First-principles data

formula; space group; case; expt.; theory; remark; result
TiAlI6; R3; -; -; LAK; doubtful: it includes the strain energy of another functional's geometry; formation energy -0.95 eV per atom
In2GaAsSb2; Imm2; +3.6% biaxial strain in the (010) plane; -; r2SCAN meta-GGA; without LO-TO splitting; highest zone-center phonon frequency 210 cm⁻¹
MgSiNSb; P3m1; +1% uniaxial strain along [0001]; -; SevenNet-0+D3(BJ) (machine-learned potential); doubtful: it relaxed to a cell whose proportions differ from the given one's by over 8%; lowest optical phonon at the zone centre (negative if imaginary) 94.78 cm⁻¹
AlBAs2; Amm2; -; -; r2SCAN+D3(BJ); -; density of states within about 0.4 eV of the Fermi level 0.082 states/eV per atom
ScGa2AlO6; Cm; +3% isotropic strain within the (001) plane; -; MACE-MPA-0 (machine-learned potential); -; "energy relative to the unstrained cell 19.07 meV/atom; mean in-plane stress, positive in tension 8.844 GPa"
RbNbS3; Amm2; -; -; DFT (PBEsol); -; volume 23.5 Å³ per atom
Sr2SiCO6; R32; -; -; HSE06@PBE; -; calculated smallest direct gap 5.235 eV
Sr6SnPbO2; P4/mmm; P4/mmm order with 33% unlike pairs; -; optB88-vdW; doubtful: it includes the strain energy of another functional's geometry; energy relative to the Fm-3m order -0.267 meV/atom
tetragonal caesium superoxide; -; -1% isotropic strain within the (001) plane; unstrained CsO2 (I4/mmm): highest zone-centre phonon = 1134 cm⁻¹ (powder, 295 K, Raman); DFT (PBEsol); without LO-TO splitting; highest zone-center phonon frequency 1190 cm⁻¹
WTiO4; Cmmm; -; -; DFT (PBE); doubtful: it includes the strain energy of another functional's geometry; formation energy -2.39 eV per atom
Fe3Co2Cu7; P-4m2; under 16 GPa pressure; -; RPBE; -; calculated band gap 0.00 eV
Co4NiGe10; I4/mmm; -; -; SevenNet-l3i5 (machine-learned potential); -; lowest optical phonon at the zone centre (negative if imaginary) 39.61 cm⁻¹
CoNi3Si8; Pmmm; at 5 GPa; -; PET-OMat-S (machine-learned potential); -; volume 12.7 Å³ per atom
NbMo3C2N2; Pm; -2.4% isotropic strain within the (010) plane; -; LAK; -; calculated band gap 0.00 eV
InGa3N3As; Cm; -; -; PET-OMat-S (machine-learned potential); -; lowest optical phonon at the zone centre (negative if imaginary) 79.94 cm⁻¹
NbCo; Pm-3m; -; -; r2SCAN meta-GGA; -; net magnetic moment 0.93 μB per atom
TiWN2; P-6m2; +2% (0001) biaxial strain, out-of-plane dimension fixed; -; r2SCAN meta-GGA; -; mean Fermi velocity 2.584 10⁵ m/s
CuAu-I ordered In0.5Ga0.5As; -; -; -; DFT (PBE); -; lowest optical phonon at the zone centre (negative if imaginary) 59.50 cm⁻¹
D03 Mg3La; -; -; -; vdW-DF-cx; -; lowest optical phonon at the zone centre (negative if imaginary) 177.0 cm⁻¹
Rb2ScTa2O8; P4/mmm; -; -; MACE-MPA-0 (machine-learned potential); -; lowest optical phonon at the zone centre (negative if imaginary) -298.8 cm⁻¹
Ga4Al4N7P; Cm; -2.4% biaxial strain in the (010) plane; -; MACE-MPA-0+D3(BJ) (machine-learned potential); -; volume 11.6 Å³ per atom
SnReS2Te2; P-6m2; -; -; PBE+D3(BJ); -; volume 22.8 Å³ per atom
413 MAX phase Ti4AlN3; -; -; -; PET-MAD-S 1.6 (machine-learned potential); -; formation energy -1.67 eV per atom
Pb5C3Ge2; R3m; under 1 GPa pressure; -; r2SCAN meta-GGA; -; density of states within about 0.2 eV of the Fermi level 0.243 states/eV per atom
Na2Co2Si2O7; Ama2; -; -; PBE+U; -; formation energy -2.42 eV per atom
rock-salt TiN; Fm-3m; -; -; DFT (PBE); without LO-TO splitting; highest zone-center phonon frequency 508 cm⁻¹
NiAgCu2; R3m; +2% [0001] uniaxial strain; -; DFT (PBE); -; "lattice constant a 2.661 Å; lattice constant c 26.16 Å; density 9.115 g/cm³; mean distance to the nearest neighbour 2.571 Å; shortest distance from Ag to its first shell of neighbours 2.661 Å; longest distance from Ag to its first shell of neighbours 2.815 Å"
Sr3PSb; Pmm2; -; -; PET-OMAD-S (machine-learned potential); without LO-TO splitting; highest zone-center phonon frequency 230 cm⁻¹
ScVI6; P-31m; -; -; vdW-DF-cx; -; volume 35.6 Å³ per atom
LaAuIn; P-62m; -; -; DFT (PBE); -; density of states within about 0.2 eV of the Fermi level 0.504 states/eV per atom
Pb2SnTiO6; P4/mmm; -; -; r2SCAN meta-GGA; -; volume 12.9 Å³ per atom
VNbO4; Cmmm; -; -; DFT (PBEsol); -; "density of states at the Fermi level 0.543 states/eV per atom; spin polarisation near the Fermi level 82.33 %; largest spin moment on one atom 1.482 μB"